Computed values

We ran PET-OMAD-S (machine-learned potential) on PdTe₂ (palladium ditelluride) (P-3m1, No. 164) ((0001) in-plane biaxial strain of -1%) and found that its V/N is 24 Å3/atom. Experimentally, unstrained PdTe2 (P-3m1) has a volume of 23.90 Å³/atom (113 K, diffraction).